Calculated properties

At the r2SCAN+U level, LiBeCr4O8 (space group F-43m, no. 216) shows a formation energy of -2.4 eV per atom.

According to r2SCAN+rVV10, K2Be(CO3)2 (space group C2/c, no. 15) has a modulus of rigidity of 17 GPa and a Young's modulus E of 46 GPa.

At the r2SCAN meta-GGA level, D022-TiGa3 (space group I4/mmm) shows an atomic volume of 15 A^3/atom. Measurements on it find a volume of 15.67 Å³/atom (diffraction).

According to r2SCAN meta-GGA, Li6Ca3(BO3)4 (space group P312, no. 149) has a magnetization M of 0.0 μ_B/atom.